First-principles data

pyrite CoS2, at p = 3 GPa by DFT-PBE → total magnetic moment per atom 0.26 μB per atom [experimental value: CoS2 (cubic pyrite, Pa-3) at ambient pressure: saturation moment per atom = 0.3 μB]
alpha-MnTe [P63/mmc], -3% biaxial strain in the (0001) plane, other dimensions held by DFT-PBE → total magnetic moment per atom 0.00 μB per atom
VMoS2Se2 [P-6m2, #187], at p = 4.5 GPa by DFT (LDA) → total magnetic moment per atom 0.00 μB per atom
Mn3Ga [Pm, #6], -0.75% biaxial strain parallel to (001) by DFT-PBE → total magnetic moment per atom 0.00 μB per atom [experimental value: unstrained Mn3Ga (tetragonal D0_22, I4/mmm): saturation moment per atom = 0.25 μB (approximate value)]